formula	space group	case	measured	theory	remark	result
hexagonal iron monotelluride(10-10) surface	-	14.3 Å film	FeTe (P4/nmm): work function 4.43 eV (film, 10 layers, (001) face, UPS)	DFT-LDA	-	E<sub>vac</sub> − E<sub>F</sub> 4.83 eV
ZrHf<sub>3</sub>S<sub>7</sub>Se	P1	-	-	hybrid DFT (HSE06)	-	calculated largest spacing between adjacent energy levels near the Fermi level 1.396 eV; calculated electronic gap between occupied and empty levels 1.396 eV
NbTaLu<sub>2</sub>O<sub>8</sub>	P2	F-on-O substitution (site 2 of 4), 1 in 16	-	DFT (PBE)	doubtful	maximum local spin moment 0.327 Bohr magnetons
hcp Y	P63/mmc	(0001) surface, 16.7 Å film	-	WC	doubtful: it includes the strain energy of another functional's geometry	E<sub>surf</sub> 1.09 J m-2
cadmium indium sulfide	I-4	-	CdIn2S4 (Fd-3m): volume 22.48 Å³/atom (diffraction)	DFT (PBEsol)	-	volume 25.2 Å³/atom
niobium diselenide	P6<sub>3</sub>/mmc	atomically thin sheet, 2 layers	bulk NbSe2 (P63/mmc): band gap 0 eV (a metal, no gap)	DFT-LDA	-	calculated VBM–CBM gap 0.00 eV
MoHfN<sub>2</sub>	P3m1	neutral vacant N site, 36-atom cell	-	DFT (r2SCAN)	-	average nearest-neighbor outward relaxation at the defect site -0.011 angstrom; maximum atomic displacement in the host lattice 0.137 angstrom
In<sub>3</sub>P<sub>2</sub>Sb(010) surface	Imm2	12.9 Å film	-	DFT (PBE)	-	conduction band minimum below the vacuum level 4.12 eV
Bi3SbSeTe5	P1	neutral Se-on-Te antisite (site 2 of 5), 30-atom cell	-	PBEsol0	-	calculated largest spacing between adjacent energy levels near the Fermi level 0.974 eV; calculated electronic gap between occupied and empty levels 0.974 eV
PtSeTe(11-20) surface	P3m1	5.9 Å film	-	DFT-LDA	doubtful: it includes the strain energy of another functional's geometry	E<sub>surf</sub> 1.00 J m-2
TaTiSi<sub>2</sub>(100) surface	Immm	5.3 Å film	-	PET-OMat-S (machine-learned potential)	-	E<sub>surf</sub> 1.91 J m-2
NbTa<sub>5</sub>CN<sub>2</sub>	P1	-	-	DFT (r2SCAN)	-	density of states within about 0.4 eV of the Fermi energy 0.297 states/eV per atom; energy relative to the composition-weighted average of Ta<sub>5</sub>NbN<sub>3</sub> and Ta<sub>5</sub>NbC<sub>3</sub> in their Cm forms -26.86 meV/atom
Ni<sub>6</sub>PtMn	P4/mmm	-	-	DFT (r2SCAN)	-	magnetic moment per atom 1.09 Bohr magnetons per atom
In3AlGa2P3As3	Cm	Pb substituting for Ga, 1 in 8	-	DFT (PBEsol)	-	lattice parameter along the a axis 7.095 angstrom; cell parameter along the b axis 12.32 angstrom; c lattice constant 7.118 angstrom; average bond length at the dopant site (4 nearest neighbors) 2.735 angstrom; ΔV<sub>atom</sub>/V<sub>atom</sub> 1.833 %
BiSbSeTe<sub>2</sub>	R3m	-	-	hybrid DFT (HSE06)	doubtful: the step to a band edge, which was taken from another method's bands, may not hold here	calculated VBM–CBM gap 0.20 eV
Sn<sub>3</sub>Si<sub>15</sub>Ge<sub>16</sub>Sb<sub>2</sub>	Cm	close pair	-	DFT-LDA	-	calculated electronic gap between occupied and empty levels 0.000 eV
GaB<sub>5</sub>N<sub>5</sub>P	P3m1	neutral vacant N site (site 1 of 5), 48-atom cell	-	DFT (PBE)	-	average nearest-neighbor outward relaxation at the defect site -0.378 angstrom; maximum atomic displacement in the host lattice 1.620 angstrom
AlIn<sub>4</sub>P<sub>3</sub>Sb<sub>2</sub>	R3m	-	-	DFT (PBEsol)	without LO-TO splitting	maximum zone-center phonon frequency (no LO-TO splitting) 415 1/cm
Sb2SeTe2	R-3m	sheet, 2 layers	-	HSEsol	-	valence band maximum below the vacuum level 5.40 eV
indium sesquioxide(100) surface	C2/m	12.9 Å film	bulk In2O3 (cubic, Ia-3): band gap 2.6 eV (indirect, forbidden)	DFT-LDA	-	calculated VBM–CBM gap 0.72 eV
WAlCN	P3m1	-	-	DFT (PBE)	-	density of states within about 0.2 eV of the Fermi energy 0.247 states/eV per atom; mean Fermi speed 3.941 10⁵ m/s; polycrystalline shear modulus in the Voigt-Reuss-Hill approximation 75.56 GPa; Young's modulus (Voigt–Reuss–Hill average) 202.5 GPa; elastic modulus C<sub>11</sub> 347.3 GPa; elastic modulus C<sub>12</sub> 149.9 GPa
IrRuSi<sub>2</sub>	P4/mmm	-	-	DFT (r2SCAN)	-	volume 12.8 Å³/atom
Al<sub>2</sub>Ga<sub>3</sub>In<sub>3</sub>N<sub>8</sub>	Cm	Hg-on-Al substitution (site 1 of 2), 1 in 4	-	DFT (r2SCAN)	-	net magnetic moment of the simulation cell (spin only) 1 Bohr magnetons; maximum local spin moment 0.237 Bohr magnetons
stannous oxide	Pnma	-	SnO (P4/nmm): density 6.4465 g/cm³ (273 K, specific gravity, calcined at 300 C)	rVV10	-	lattice parameter along the a axis 11.82 angstrom; cell parameter along the b axis 3.427 angstrom; c lattice constant 3.909 angstrom; calculated density 5.648 g/cm^3; average nearest-neighbor distance 2.163 angstrom; average interlayer spacing 5.912 angstrom
BC8 germanium(110) surface	-	4.9 Å film, hydrogen-capped	-	PBEsol+D3(BJ)	-	conduction band minimum below the vacuum level 3.34 eV
GeSi<sub>5</sub>N<sub>8</sub>	Pm	O-on-N substitution (site 8 of 8), 1 in 16	-	GFN1-xTB (tight binding)	doubtful	calculated largest spacing between adjacent energy levels near the Fermi level 1.898 eV
WTa<sub>2</sub>N<sub>3</sub>	P-62m	-	-	DFT (PBEsol)	-	lowest Γ-point phonon frequency excluding acoustic modes (imaginary reported as negative) 147.2 1/cm
magnesium metasilicate(100) surface	C2/m	18.8 Å film	bulk MgSiO3 (enstatite, Pbca): band gap 8.8 eV (300 K, normal-incidence specular reflectance)	HSE06@PBE	-	calculated VBM–CBM gap 6.26 eV
rhombohedral lanthanum aluminum oxide	-	-	static permittivity 24 (perovskite, 300 K, length-dependent impedance measurement)	DFT (PBEsol)	-	static ε<sub>r</sub> 26.7
gallium antimonide	-	(110)-oriented film, about 9 Å thick	-	DFT (PBE)	-	lattice parameter along the a axis 4.394 angstrom; cell parameter along the b axis 6.214 angstrom; average nearest-neighbor distance 2.678 angstrom; thickness excluding van der Waals radii 7.172 angstrom
Bi2Sb2Se3Te3	Pm	sheet, 1 layer	-	HSE06@PBE	doubtful	conduction band minimum below the vacuum level 4.14 eV
1T-HfS2	P-3m1	I substituting for S, under -3% of biaxial strain in the (0001) plane, 1 in 18	-	LAK	doubtful: it includes the strain energy of another functional's geometry	ΔE<sub>sub</sub> 1.55 eV